Computed values

r²SCAN run on Ba2UZnO6 in No. 225, biaxial ε∥ = +4.5%, (001) plane finished: volumetric mass density = 7.206 g/cm^3, ⟨dNN⟩ = 2.224 Å, shortest bond length from Zn to its first coordination sphere = 1.945 Å, distance from Zn to its farthest first-shell neighbor = 2.301 Å, perpendicular strain ε⊥ along the (001) normal = -3.961 %
r²SCAN run on Ir2AgZn5 in No. 139 finished: DOS within ~0.2 eV of EF = 0.351 states/eV per atom
HSE06 run on Ta2Ni3PdAu2 in No. 24 (remark: doubtful: it includes the strain energy of another functional's geometry) finished: formation enthalpy = -0.20 eV per atom
r²SCAN+rVV10 run on SnSb4Se7 in No. 164 finished: single-crystal elastic constant C33 = 42.50 GPa, single-crystal elastic constant C44 = 23.22 GPa, Poisson's ratio (Voigt–Reuss–Hill average) = 0.245
PBEsol run on HfTiP in P-62m, +0.5% uniaxial strain along [11-20] finished: V/N = 15.7 Å³ per atom
SCAN run on BaLa2O4 in No. 63, under uniaxial strain of +1.5% in the [100] direction finished: theoretical min. direct gap = 3.127 eV
LAK run on Zn2Cd2S2SeTe in No. 40 (remark: doubtful: it includes the strain energy of another functional's geometry) finished: formation enthalpy = -0.81 eV per atom
r²SCAN run on TiHfIn in No. 129 finished: formation enthalpy = -0.02 eV per atom
TASK run on Fe7Pt2Co5 in P4/mmm finished: net magnetization = 2.22 μ_B/atom
rev-vdW-DF2 run on As2S3 in No. 2, under uniaxial strain of +1.5% in the [010] direction finished: V/N = 24.3 Å³ per atom; vs experiment: unstrained As2S3 (P-1): volume 24.42 Å³/atom (diffraction)
PBEsol run on BeZn5S5Se in No. 156 finished: directionally averaged hole effective mass (harmonic mean) = 0.413 m0, polycrystalline shear modulus in the Voigt-Reuss-Hill approximation = 34.81 GPa, VRH Young's modulus = 90.91 GPa, single-crystal elastic constant C11 = 123.7 GPa, single-crystal elastic constant C12 = 57.17 GPa
r²SCAN+D3(BJ) run on Ti5SSe9 in P3m1, on the lattice of Hf5SSe9 finished: theoretical electronic band gap = 0.19 eV
MACE-MPA-0 (machine-learned potential) run on PdNiCuSn in No. 47 finished: lowest zone-centre optic mode frequency (negative when imaginary) = 99.48 1/cm
HSE06+D3 run on C2H6ISb in No. 61 finished: theoretical electronic band gap = 3.45 eV
rigid-ion Morse (force field) run on BaZn2Si2O7 in No. 63, +1.5% [100]/[001] shear strain (remark: doubtful: it relaxed to a cell whose proportions differ from the given one's by over 8%) finished: strain energy Es = 0.539 meV per atom, shear stress = 0.857 GPa
WC run on Nb3C4 in Immm, on the lattice of Nb3B4 finished: DOS within ~0.2 eV of EF = 0.416 states/eV per atom
PBEsol run on MgAu2Ga in No. 194 finished: formation enthalpy = -0.45 eV per atom
EAM (force field) run on Pt3Cu4 in No. 160 finished: single-crystal elastic constant C44 = 42.23 GPa, Poisson's ratio (Voigt–Reuss–Hill average) = 0.372, longitudinal wave speed cL in a polycrystal = 3.857 km s⁻¹, transverse elastic wave velocity in the polycrystal = 1.742 km s⁻¹, Debye temperature (elastic) = 248.7 K
MS-PBEl run on HfTaMo2O8 in No. 12 (remark: doubtful: it includes the strain energy of another functional's geometry) finished: formation enthalpy = -2.34 eV per atom
rSCAN run on 1T-TiS2 (remark: doubtful: it includes the strain energy of another functional's geometry) finished: relative total energy (C2/m phase taken as zero) = -175.8 meV per atom
HSE06 run on CdHg3STe3 in Pmm2 finished: theoretical electronic band gap = 0.26 eV
M06-HF run on Cd5ZnSe5Te in Pmm2 finished: theoretical min. direct gap = 6.306 eV
r²SCAN run on alpha-Mg2V2O7, -3% strain along [010], no Poisson relaxation finished: lowest zone-centre optic mode frequency (negative when imaginary) = 113.9 1/cm
TM run on VCr5Sn2 in No. 115, cell parameters taken from VMo5Sn2 (remark: doubtful) finished: net magnetization = 0.27 μ_B/atom
AM05 run on alpha-YSF finished: polycrystalline shear modulus in the Voigt-Reuss-Hill approximation = 62.64 GPa, VRH Young's modulus = 159.0 GPa, single-crystal elastic constant C11 = 192.8 GPa, single-crystal elastic constant C12 = 72.34 GPa, single-crystal elastic constant C13 = 78.70 GPa
r²SCAN0 run on Li5PTe in No. 123 finished: theoretical electronic band gap = 2.67 eV
HLE17 run on NaGaTe2 in No. 115, biaxial ε∥ = +1%, (001) plane finished: theoretical electronic band gap = 0.77 eV
PBEsol run on Pt3O4 in No. 223, under uniaxial strain of -1% in the [001] direction finished: strain energy Es = 0.849 meV per atom, uniaxial stress σ (positive in tension) = -2.064 GPa
HSE06+D3 run on C4H8I4Sn in No. 114, (110) biaxial strain, ε∥ = +1.5%, ε⊥ = 0 finished: theoretical min. direct gap = 4.244 eV
PBEsol+DMFT run on ZnRhCl6 in No. 148 finished: largest persistent d-electron local moment in the paramagnet = 0.304 μ_B, largest instantaneous d-electron local moment = 1.315 μ_B, quasiparticle mass enhancement = 1.184
PBEsol run on CaSiP2O8 in No. 15 finished: volumetric mass density = 3.233 g/cm^3, ⟨dNN⟩ = 1.627 Å, unit-cell parameter a = 15.53 Å, unit cell dimension b = 4.976 Å, lattice parameter c = 7.709 Å, conventional unit cell angle β = 117.1 °
r²SCAN run on Sn2Cd3Se4Te in No. 44 finished: theoretical min. direct gap = 0.847 eV